First-principles data

* orthorhombic ordered W0.5Mo0.5O3 in No. 38: LDA (remark: doubtful: the gap is so narrow that the bands may be crossed or inverted) calculated band gap 0.1 eV
* 1T-tin diselenide, nanosheet, 2 ML: LAK calculated band gap 1.3 eV [measured: bulk SnSe2 (P-3m1): band gap = 1.2 eV (300 K, optical absorption)]
* orthorhombic lanthanum orthoantimonate in No. 60, (010) surface plane, t_film = 6.5 Å: PBE calculated band gap 2.6 eV
* triclinic Ta3Al2SiC5 in No. 1: revTPSS calculated band gap 0.0 eV